DFT results

DFT (LDA) predicts that the point defect $\mathrm{Bi_{Te}}^{0}$ (site 4 of 4) in a sheet of Bi$_{2}$InSbS$_{2}$Te$_{4}$ (20 atoms per supercell) (remark: doubtful) has a work function of 5.04 eV.
DFT (LDA) gives the (10-10) surface of Sc2VN3 [P-3m1] (5.2 Å film) a work function of 3.16 eV.
DFT (PBE) predicts that Cu$_{2}$TeSe (11$\bar{2}$0) [P$\bar{6}$m2] (d$_{slab}$ = 8.1 Å) has a work function of 5.17 eV.
RPBE gives SrNi$_{2}$As$_{2}$ (101) [I4/mmm] (d$_{slab}$ = 11.4 Å) a work function of 4.14 eV.
DFT (LDA) gives a nanosheet of 2H graphite (carbon) (3L) (remark: doubtful) a work function of 4.52 eV. In experiments on C (graphene, P63/mmc), the work function is 4.6 eV (monolayer).
DFT (PBE) predicts that the (110) surface of CSi2 [Imma] (7.6 Å film) has a work function of 4.54 eV.
DFT (PBE) predicts that Co$_{4}$Pd (010) [Immm] (d$_{slab}$ = 5.3 Å) has a work function of 4.64 eV.
r2SCAN+rVV10 predicts that a nanosheet of Pt$_{2}$SSe$_{3}$ [P2/m] (2L) has a work function of 4.78 eV.